B3S3Br3 (P21/c): calculated and measured properties

### Volume
| source | value | notes |
|---|---|---|
| expt. | 26.09 Å³/atom | diffraction |
| r2SCAN+rVV10 | 24.58 Å³/atom | calculated |